DFT results

| compound | symmetry | functional | result | measured |
|---|---|---|---|---|
| CsCl-type CsAu | Pm-3m | r2SCAN | average volume per atom 39.2 A^3/atom | volume 38.71 Å³/atom (diffraction) |
| ordered Sn0.25Si0.75O2 | #5 | SevenNet-l3i5 (machine-learned potential) | compression modulus 11 GPa | - |